{"compound": "Nb2CrFeRu2", "space_group": "#12", "method": "PET-OMat-S (machine-learned potential)", "cell volume per atom [Å^3/atom]": 14.6}
{"compound": "NbPdSi", "space_group": "#62", "method": "DFT-PBEsol", "cell volume per atom [Å^3/atom]": 14.8}
{"compound": "In3As2P", "space_group": "#36", "method": "DFT-r2SCAN", "cell volume per atom [Å^3/atom]": 27.5}
{"compound": "Sr4Mg5La", "space_group": "P4/mmm", "method": "PET-OMat-S (machine-learned potential)", "cell volume per atom [Å^3/atom]": 35.3}
{"compound": "TaWO4", "space_group": "#31", "method": "DFT-r2SCAN", "cell volume per atom [Å^3/atom]": 11.4}
{"compound": "NaAgGaAlO4", "space_group": "#82", "method": "vdW-DF3-opt2", "cell volume per atom [Å^3/atom]": 13.0}
{"compound": "Ra4Mg4Sb3PH4", "space_group": "#156", "method": "DFT-PBEsol", "cell volume per atom [Å^3/atom]": 25.1}
{"compound": "Y2CI2", "space_group": "P-3m1", "method": "HSE06+D3", "cell volume per atom [Å^3/atom]": 27.2}
{"compound": "In2Al3GaP6", "space_group": "#8", "method": "DFT-PBEsol", "cell volume per atom [Å^3/atom]": 22.2}
{"compound": "AuCoS2", "space_group": "#194", "method": "DFT-PBEsol", "cell volume per atom [Å^3/atom]": 16.3}
{"compound": "Sr6AlGa3As8", "space_group": "#1", "method": "DFT-r2SCAN", "cell volume per atom [Å^3/atom]": 27.1}
{"compound": "CoAg2Cu2", "space_group": "#139", "method": "MACE-MPA-0 (machine-learned potential)", "cell volume per atom [Å^3/atom]": 14.3}
{"compound": "PbSe (lead monoselenide)", "space_group": "#12", "method": "rVV10", "cell volume per atom [Å^3/atom]": 32.5, "expt.": "PbSe (Fm-3m): volume = 28.71 Å³/atom (diffraction)"}
{"compound": "SnAg", "space_group": "#194", "method": "DFT-HSE06", "cell volume per atom [Å^3/atom]": 23.3}
{"compound": "BeHg4Te5", "space_group": "#8", "method": "PET-MAD-S 1.6 (machine-learned potential)", "cell volume per atom [Å^3/atom]": 32.5}
{"compound": "CuCd2GaS4", "space_group": "#8", "method": "SevenNet-0 (machine-learned potential)", "cell volume per atom [Å^3/atom]": 22.7}